Formula	Space group	System	Method	Remark	Computed min. direct gap [eV]	experiment
tetragonal ZrO2(100) surface	-	16.3 Å slab	HSE06@PBE	-	5.485	ZrO2 (tetragonal, P42/nmc): smallest direct gap = 5.87 eV (film, nanostructure, 5 nm layers in Al2O3 nanolaminate, Al2O3 absorption subtracted, optical transmission and reflection)
HfZrO4(100) surface	Cmmm	6.8 Å slab	PBEsol	-	4.010	-
theta-Al2O3	C2/m	-	LDA	-	5.103	Al2O3 (hR10, R-3c): band gap = 8.7 eV (ceramic, >99% purity)
B1 BaO(110) surface	-	6.0 Å slab	HSE06@PBE	-	2.238	bulk BaO (NaCl type, Fm-3m): smallest direct gap = 3.98 eV (single crystal, 2 K, direct gap at X point)
In2GaAl2P5	Cm	-	HSE06@PBE	-	2.464	-
CsICl2(11-20) surface	R-3m	9.0 Å slab	HSE06@PBE	-	3.322	-
PbSnTe2	R-3m	-	WC	-	0.175	-
BiSb	R3m	(11-20) surface, 6.6 Å film	HSE06	doubtful: the step to a band edge, which was taken from another method's bands, may not hold here	0.547	-
NaLiCl2	P4/mmm	-	HSE06	-	7.049	-
HfTiO4(010) surface	Pc	14.2 Å slab	HSE06	-	4.334	-
rhombohedral GeSe	R3m	2D sheet, 2L	LDA	-	0.766	GeSe (Pnma): smallest direct gap = 1.52 eV (nanostructure, 4 layers, diffuse reflectance)
cuprite Cu2O(111) surface	-	4.9 Å slab	PBEsol	-	0.812	bulk Cu2O (cuprite, Pn-3m): band gap = 2.0 eV
cubic SrF2(110) surface	-	12.2 Å slab	PBEsol	-	5.609	-
In4TeSe2S	Pm	-	LDA	-	0.188	-
lonsdaleite (C)	P6_3/mmc	(10-11)-oriented surface, hydrogen-terminated film, 6.8 Å thick	PBE0@PBE	-	4.057	bulk C (diamond, Fd-3m): smallest direct gap = 7.12 eV (onset of direct absorption, natural diamond, optical absorption)
GaSb(110) surface	-	8.8 Å slab	revPBE	-	0.969	bulk GaSb (zincblende, F-43m): band gap = 0.67 eV (300 K)